At the rVV10 level, monoclinic Pt2Ta2HfS10 in C2/m, no. 12 (-0.75% biaxial strain in the (100) plane) (remark: without LO-TO splitting) shows a highest phonon wavenumber at q = 0 (without LO–TO splitting) of 358 cm-1. At the DFT (PBEsol) level, rhombohedral SnPb3Se3Te in R3m, no. 160 (-1% biaxial strain in the (0001) plane) (remark: without LO-TO splitting) shows a highest phonon wavenumber at q = 0 (without LO–TO splitting) of 152 cm-1. According to PET-MAD-S 1.6+D3(BJ) (machine-learned potential), tetragonal GaAuTe2 in I-42d, no. 122 (remark: without LO-TO splitting) has a highest phonon wavenumber at q = 0 (without LO–TO splitting) of 203 cm-1. According to hybrid DFT (HSE06), cubic WV4Zr in F-43m, no. 216 (remark: without LO-TO splitting) has a highest phonon wavenumber at q = 0 (without LO–TO splitting) of 316 cm-1. Experimentally, unstrained ZnSe (zinc blende, F-43m) has a highest zone-centre phonon of 205 cm⁻¹ (powder, 300 K, Raman scattering). According to DFT (r2SCAN), ZnSe in R3m (-2% biaxial strain in the (0001) plane) (remark: without LO-TO splitting) has a highest phonon wavenumber at q = 0 (without LO–TO splitting) of 243 cm-1. Experiment gives unstrained SiO2 (P42/mnm) a highest zone-centre phonon of 966.2 cm⁻¹ (Raman). According to hybrid DFT (HSE06), hexagonal SiO2 in P6322, no. 182 (+2.4% uniaxial strain along [0001], other dimensions held) (remark: without LO-TO splitting) has a highest phonon wavenumber at q = 0 (without LO–TO splitting) of 1215 cm-1. At the HISS level, cubic Ni3Au in Pm-3m, no. 221 (remark: without LO-TO splitting) shows a highest phonon wavenumber at q = 0 (without LO–TO splitting) of 262 cm-1. According to r2SCAN+rVV10, rhombohedral GeSbTe3 in R3m, no. 160 (-1.6% uniaxial strain along [1-100]) (remark: without LO-TO splitting) has a highest phonon wavenumber at q = 0 (without LO–TO splitting) of 195 cm-1. At the DFT (r2SCAN) level, trigonal ZnMg5S2Te4 in P3m1, no. 156 (-1.2% biaxial strain in the (0001) plane) (remark: without LO-TO splitting) shows a highest phonon wavenumber at q = 0 (without LO–TO splitting) of 377 cm-1. At the vdW-DF3-opt2 level, tetragonal CdRb2F2Cl2 in I4/mmm, no. 139 (at 6 GPa) (remark: without LO-TO splitting) shows a highest phonon wavenumber at q = 0 (without LO–TO splitting) of 427 cm-1. At the hybrid DFT (HSE06) level, tetragonal Cu4Au in I4/mmm, no. 139 (remark: without LO-TO splitting) shows a highest phonon wavenumber at q = 0 (without LO–TO splitting) of 212 cm-1. At the PBEsol+SOC level, cubic ZnAuZrMg in F-43m, no. 216 (remark: without LO-TO splitting) shows a highest phonon wavenumber at q = 0 (without LO–TO splitting) of 250 cm-1.